Within r2SCAN, the Nb<sub>4</sub>GaC<sub>2</sub>(0001) surface (P6<sub>3</sub>/mmc, #194) is found to have an electron work function of 4.66 eV. chalcopyrite CuInS2 (I-42d) was studied in HSE06, where its calculated energy gap equals 1.20 eV. When CuInS2 (I-42d) is measured, the band gap is 1.5 eV (chalcopyrite, 298 K). Within HSE06, Sr<sub>5</sub>Ag<sub>2</sub>O<sub>8</sub> (I4/mmm, #139) is found to have a calculated smallest direct gap of 2.34 eV. Within r2SCAN, NaNi<sub>4</sub>H<sub>8</sub> (I-4m2, #119) is found to have an E<sub>form</sub> of 0.02 eV/atom. Within r2SCAN, Sc4Mn4Si7 (I4/mmm) (no spin) is found to have a shear elastic modulus of 108 GPa and an elastic modulus of 265 GPa. Within r2SCAN, CaBeO<sub>2</sub> (I-42d, #122) is found to have a bulk modulus K of 137 GPa. the Co<sub>2</sub>AlSi(111) surface (Fm-3m, #225) was studied in r2SCAN, where its specific surface energy equals 2.31 J/m2. Within r2SCAN, the B20 RuGe(100) surface (P2<sub>1</sub>3, #198) is found to have a specific surface energy of 1.77 J/m2. Within HSE06, ilmenite-type ZnTiO<sub>3</sub> is found to have a total magnetic moment per atom of 0.00 μB per atom. CuAl<sub>8</sub> (I4/mmm, #139) was studied in r2SCAN, where its V/N equals 15.3 Å^3/atom. Within r²SCAN+U, K<sub>2</sub>CoPt<sub>2</sub>S<sub>4</sub> (C2/m, #12) is found to have a mass density of 5.13 g/cc. Within r2SCAN, the (011) surface of CoAlSi (P21/m) (no spin) is found to have a specific surface energy of 1.66 J/m2. Within r2SCAN, the (110) surface of zinc-blende CdSe (F-43m) is found to have a VBM depth below vacuum of 5.96 eV. When CdSe (wurtzite, P63mc) is measured, the ionisation energy is 6.62 eV ((110) face, photothreshold). monoclinic NaSbS<sub>2</sub> (C2/c, #15) was studied in r2SCAN, where its V/N equals 24.4 Å^3/atom. In the lab, NaSbS2 (P-1) shows a volume of 23.95 Å³/atom (diffraction). Within PBEsol+DMFT at 600 K, La<sub>3</sub>FeInS<sub>7</sub> (P6<sub>3</sub>, #173) (double counting: following, kelvin: 600) is found to have a proportion of states on the magnetic ions at the poorer edge of the DMFT band gap, defined as 0 if the gap is absent or set by a broad band of 17 %. Within derived from r²SCAN and from AFQMC on cohesion (with the RPA's size correction), Zn<sub>2</sub>Si<sub>2</sub>AsP<sub>3</sub> (C2, #5) is found to have an E<sub>coh</sub>/V (AFQMC) of 0.1834 eV/Å³. Within r2SCAN, Mn<sub>2</sub>Ga<sub>3</sub> (P-3m1, #164) (remark: the magnetic order is undecided) is found to have a largest atomic magnetic moment of 3.38 μ_B, a μ<sub>0M</sub> of 0.96 T, a modulus of the electron spin polarization P(E<sub>F</sub>) of 33 % and a min(E<sub>non</sub>-FM) − E<sub>FM</sub> of 0.0 meV per magnetic atom. ZnMoO4 (P2/c) was studied in HSE06, where its calculated smallest direct gap equals 3.57 eV. As measured, it has a band gap of 3.22 eV (wolframite). Al<sub>5</sub>Sb<sub>3</sub>Te<sub>3</sub> (Pmm2, #25) was studied in r2SCAN, where its mass density equals 4.29 g/cc, its energy above the convex hull of competing phases equals 11 meV per atom and its energy of cohesion equals 3.34 eV/atom. Within r2SCAN, the (10-11) surface of SrMg2Bi2 (P-3m1) is found to have a VBM depth below vacuum of 3.90 eV. The (001) surface of SbAsS3 (Pnma) was studied in r²SCAN+rVV10, where its VBM depth below vacuum equals 5.70 eV. chalcopyrite CdSnP2 (I-42d) (carriers: electrons) was studied in a thermal average over PBEsol's bands (fitted to HSE06's), where its electron conductivity effective mass (HSE06) equals 0.093 m0. Within HSE06+D3, P<sub>4</sub>O<sub>7</sub>Se (P2<sub>1</sub>/c, #14) is found to have a total magnetic moment per atom of 0.00 μB per atom. The (100) surface of Ta (Im-3m) was studied in r2SCAN, where its electron work function equals 3.77 eV. When it is measured, the work function is 4.17 eV (bcc, single crystal, (100) face).